According to CHGNet 0.3.0 (machine-learned potential), NiNb2O6 (space group C2/m, No. 12) has a modulus of rigidity (Hill average) of 28.04 GPa, an aggregate Young's modulus Y (VRH) of 76.17 GPa, a ν (Hill average) of 0.358, a vL (polycrystal) of 5.055 km s⁻¹, a polycrystalline transverse sound velocity of 2.376 km s⁻¹ and a Debye temperature (elastic) of 341.7 K.
At the HSE06+D3 level, PH2F3 (space group Cmcm, No. 63) (at p = 2 GPa) shows a lowest ω_opt(Γ) (< 0 if imaginary) of -36.33 cm^-1.
According to GGA-PBEsol, Zr3V3SiAs2 (space group P-62m, No. 189) has a ΔHf of -0.84 eV/atom.
At the r²SCAN level, GdSH (space group P63/mmc) shows a bulk modulus of 93 GPa.
According to r²SCAN, LaGe2TaO8 (space group I-4m2, No. 119) has a calculated Eg (direct) of 3.760 eV.
According to MACE-MPA-0 (machine-learned potential), In2MnMgF6 (space group Fm-3m) has a lowest ω_opt(Γ) (< 0 if imaginary) of 35.80 cm^-1.
According to GGA-PBEsol, Cs2ZnSnCl6 (space group Fm-3m, No. 225) has a mh* (harmonic average over directions) of 0.584 m_0, a modulus of rigidity (Hill average) of 14.14 GPa, an aggregate Young's modulus Y (VRH) of 37.23 GPa, an elastic modulus C11 of 58.66 GPa and an elastic modulus C12 of 21.36 GPa.
At the LDA level, LaAuO (space group P4/nmm, No. 129) shows a ΔHf of -2.38 eV/atom.
At the r²SCAN level, TiSi3C4 (space group Pmm2, No. 25) (biaxial ε∥ = +0.5%, (001) plane) shows a lowest ω_opt(Γ) (< 0 if imaginary) of 207.1 cm^-1, an average electronic part of the relative permittivity of 9.184 and a mean long-wavelength refractive index of 3.031.
At the LDA level, Li2TeBr6 (space group R-3, No. 148) shows a calculated energy band gap of 2.32 eV.
According to r²SCAN, ZrMoSi2 (space group Pmc21) has a D(E) averaged from about 0.4 eV below to about 0.4 eV above EF of 0.608 states/eV per atom.
At the DD-r²SCANH level, V2MoO8 (space group Cmm2) (+1% uniaxial strain along [100]) shows a calculated Eg (direct) of 3.021 eV.
According to PET-OMat-S (machine-learned potential), MgPb2Sn3Te6 (space group C2/m) has a ΔHf of -0.41 eV/atom.
According to GGA-PBEsol, Ti3Cu2 (space group I4/mmm, No. 139) (at p = 4 GPa) has a D(E) averaged from about 0.2 eV below to about 0.2 eV above EF of 1.023 states/eV per atom.
According to WC, La3Ga2 (space group I4/mmm, No. 139) (biaxial ε∥ = -1.5%, (001) plane) has a V/N of 27.4 Å³ per atom.
At the HSE level, orthorhombic YInO3 (remark: without LO-TO splitting) shows a highest phonon wavenumber at q = 0 (without LO–TO splitting) of 642 cm^-1. Measurements on YInO3 (P63cm) find a highest zone-centre phonon of 611 cm⁻¹ (powder, 295 K, Raman).
At the HISS+SOC level, CsSiSe3 (space group P-1, No. 2) (remark: without LO-TO splitting) shows a highest phonon wavenumber at q = 0 (without LO–TO splitting) of 517 cm^-1.
According to MACE-MPA-0 (machine-learned potential), Sr2ZnO3 (space group Immm) has a lowest ω_opt(Γ) (< 0 if imaginary) of 95.71 cm^-1.
According to GGA-PBEsol, Sc6Ir3Cu2Ag (space group Immm, No. 71) has a D(E) averaged from about 0.4 eV below to about 0.4 eV above EF of 0.604 states/eV per atom, a modulus of rigidity (Hill average) of 45.03 GPa, an aggregate Young's modulus Y (VRH) of 121.7 GPa, a maximum zone-centre vibrational frequency of the computational cell of 284.1 cm^-1, an excess enthalpy over a mechanical mixture of Fm-3m Sc2IrCu and Fm-3m Sc2IrAg of 1.244 meV/atom and a ν (Hill average) of 0.352.
According to GGA-PBEsol, Pb4HgTeSe4 (space group I4/m) has a V/N of 28.2 Å³ per atom.
According to HSE, TiCu3 (space group P63/mmc) has a calculated energy band gap of 0.00 eV.
At the r²SCAN level, Tl3IBr2 (space group Immm) shows a V/N of 39.5 Å³ per atom.
At the PET-OMAD-S (machine-learned potential) level, Mg2ZrO4 (space group C2/m, No. 12) (remark: without LO-TO splitting) shows a highest phonon wavenumber at q = 0 (without LO–TO splitting) of 698 cm^-1.
At the PET-OMat-S (machine-learned potential) level, LaRuCuB2 (space group I-4m2) (remark: without LO-TO splitting) shows a highest phonon wavenumber at q = 0 (without LO–TO splitting) of 492 cm^-1.